Computed values

AlGa [R-3m, no. 166], under biaxial strain of -2% in the (0001) plane by DFT (PBEsol) (remark: doubtful) -> Fermi-surface average of v_F 14.25 10⁵ m/s
L12 Ni3Fe [Pm-3m] by DFT-LDA (remark: doubtful) -> Fermi-surface average of v_F 2.869 10⁵ m/s
MnTe [P63/mmc, no. 194] by PBEsol+SOC -> Fermi-surface average of v_F 2.955 10⁵ m/s, largest local spin magnetic moment μ_spin 3.700 Bohr magnetons [observed: ordered moment 4.62 μB (for Mn, at 2 K, by neutron diffraction, on a single crystal)]
Se [C2/m, no. 12], under 1 GPa pressure by DFT (PBE) -> Fermi-surface average of v_F 5.722 10⁵ m/s
RuNi2Co [Cmmm, no. 65] by DFT (PBE) -> Fermi-surface average of v_F 2.593 10⁵ m/s, spin polarization near E_F -36.70 %, largest local spin magnetic moment μ_spin 1.808 Bohr magnetons, Drude plasma energy ħω_p averaged over directions 5.769 eV, ρ_0λ averaged over transport directions 5.699 10⁻¹⁶ Ω m²
hcp Sc by DFT-LDA (remark: doubtful) -> Fermi-surface average of v_F 2.443 10⁵ m/s
cubic ReO3, under biaxial strain of +1.5% in the (110) plane by DFT (PBEsol) -> Fermi-surface average of v_F 8.439 10⁵ m/s, E_strain 7.849 meV per atom, mean in-plane stress σ_∥ (positive = tensile) 6.458 GPa
In2LuSi [P4/mmm, no. 123] by LDA (VWN) -> Fermi-surface average of v_F 7.397 10⁵ m/s
rock-salt InTe by LAK (remark: doubtful) -> Fermi-surface average of v_F 8.732 10⁵ m/s
Au2Nb [P6/mmm, no. 191], under 3 GPa pressure by LDA+U (remark: doubtful) -> Fermi-surface average of v_F 6.446 10⁵ m/s
WSeTe [P3m1, no. 156] by LDA (VWN) -> Fermi-surface average of v_F 3.369 10⁵ m/s
AuCu3-type In3Y by DFT (PBEsol) (remark: doubtful) -> Fermi-surface average of v_F 6.420 10⁵ m/s